Computed values

When hcp Ni is calculated with MACE-MPA-0 (machine-learned potential), the single-crystal elastic constant C44 is 68.85 GPa, the Poisson's ratio (Hill) is 0.319, the vL (polycrystal) is 5.937 km s⁻¹, the transverse sound velocity vt of the polycrystalline aggregate is 3.059 km s⁻¹ and the θD^el is 460.0 K. In the lab, Ni (Fm-3m) shows a longitudinal speed of sound of 6.04 km/s (polycrystal, 295 K) and a transverse speed of sound of 2990 m/s (polycrystal, unmagnetized). In the lab, Ni (fcc, Fm-3m) shows a Poisson's ratio of 0.3 and a Debye temperature of 375 K.
We ran PET-OMat-S (machine-learned potential) on tetragonal Mn2PtNi5 in P4/mmm and found that its mean atomic volume is 11.9 Å^3/atom.
We ran PBEsol on a 2D sheet of Bi4S3Te3 and found that its effective mass of electrons is 0.12 m₀.
When a 2D sheet of SnSb2Te4 is calculated with r²SCAN, the electron affinity (EA) is 4.19 eV.
When rhombohedral Pd4Al3Sn in R3 is calculated with PBE, the DOS near EF (about ±0.2 eV) is 0.204 states/eV per atom.
When rhombohedral In2Ga3P5 in R3m is calculated with PBEsol, the cell parameter a is 3.969 Å, the c is 48.83 Å, the density is 4.441 g cm⁻³, the average distance from each atom to its closest neighbor is 2.389 Å, the minimum distance from In to its nearest neighbors is 2.486 Å and the longest center-to-vertex distance in the In coordination polyhedron is 2.541 Å.
We ran PBE+D3(BJ) on 2H delafossite AgAlO2 (remark: doubtful) and found that its direction-averaged hole mass mh (harmonic mean) is 2.442 m₀.
When trigonal VSn2S3Se3 in P3m1 is calculated with PBE+D3(BJ), the cell parameter a is 3.617 Å, the c is 17.47 Å, the density is 5.213 g cm⁻³, the average distance from each atom to its closest neighbor is 2.572 Å, the minimum distance from S to its nearest neighbors is 2.569 Å and the longest center-to-vertex distance in the S coordination polyhedron is 2.574 Å.
We ran HSE06@PBE on monoclinic Al4N3P in Pm ((001)-plane biaxial strain: +1%) and found that its theoretical min. direct gap is 1.414 eV.
When tetragonal WSeO6 in P4/mmm is calculated with r²SCAN, the DOS near EF (about ±0.2 eV) is 0.417 states/eV per atom.
We ran RPBE on AlAs ((110)-plane biaxial strain: +1.6%) and found that its mean atomic volume is 25.0 Å^3/atom. Experiment gives unstrained AlAs (F-43m) a volume of 22.67 Å³/atom (diffraction).
When orthorhombic Lu3GeN3O2 in Fmm2 is calculated with HSE06@PBE, the theoretical energy band gap is 3.88 eV.
We ran MEAM (force field) on monoclinic MnFeNi in Cm (uniaxial strain ∥ [010]: +1.5%) and found that its energy difference ΔE with respect to the unstrained lattice is 1.241 meV per atom and its tension-positive uniaxial stress is 2.203 GPa.
When rhombohedral BaCr3Mn4O12 in R-3 is calculated with PBE+U, the cell parameter a is 10.63 Å and the c is 6.654 Å.
We ran LDA on monoclinic BiVSe4 in Cm (remark: doubtful: it includes the strain energy of another functional's geometry) and found that its enthalpy of formation is -0.27 eV atom⁻¹.
When 3R-CuAlO2 ((0001)-plane biaxial strain: +0.8%) is calculated with r²SCAN, the energy difference ΔE with respect to the unstrained lattice is 1.099 meV per atom and the average of the two in-plane principal stresses (tension taken as positive) is 2.896 GPa.
When orthorhombic GaAl2Sb3 in Imm2 (+2% [010] uniaxial strain, lateral dimensions fixed) is calculated with HSE06@PBE, the theoretical energy band gap is 1.13 eV.
When Ta2CrN3 in Immm is calculated with SevenNet-l3i5 (machine-learned potential), the arithmetic mean of the Voigt and Reuss shear moduli is 60.66 GPa and the Hill Young's modulus EH is 171.4 GPa.
When bixbyite Sc2O3 (shear strain of +1.12% between the [001] and [110] directions) is calculated with PBE, the average distance from each atom to its closest neighbor is 2.098 Å, the minimum distance from Sc to its nearest neighbors is 2.087 Å and the longest center-to-vertex distance in the Sc coordination polyhedron is 2.181 Å.
When trigonal PtHgIn in P3m1 (ordered, space group P3m1, 67% unlike pairs) is calculated with LDA (remark: doubtful: it includes the strain energy of another functional's geometry), the enthalpy of formation is -0.24 eV atom⁻¹.
We ran vdW-DF on KScO2 in I41/amd and found that its enthalpy of formation is -2.73 eV atom⁻¹.
We ran PBE on monoclinic Nb8As3P5 in Cm (remark: doubtful: the average over energy may be far from the value at the Fermi level itself, and can even change the other way) and found that its DOS near EF (about ±0.4 eV) is 0.290 states/eV per atom.
When a 2D sheet of ZnO (strained +1.5% along both in-plane axes) is calculated with r²SCAN, the valence band maximum below the vacuum level is 4.46 eV.
We ran CHGNet 0.3.0 (machine-learned potential) on CaRuO3 in Pnma (-0.8% uniaxial strain along [100]) and found that its energy difference ΔE with respect to the unstrained lattice is 0.239 meV per atom and its tension-positive uniaxial stress is -0.807 GPa.